orthorhombic SnRh2 in #62 / PBEsol / volume 15 Å³ per atom; vs experiment: volume = 15.94 Å³/atom (diffraction)
La3Au8In3 in C2/m, neutral In-on-La antisite (18-fold site), 28-atom cell / r2SCAN / mean outward shift of the defect site's first shell of neighbours -0.008 Å / largest shift of a host atom 0.130 Å
Pb4Ti2ZrSnO12 in Fmm2 / LDA (remark: doubtful: it includes the strain energy of another functional's geometry) / formation energy -2.4 eV per atom
Ru3Co3CuNi in Pmm2 / PBEsol / volume 12 Å³ per atom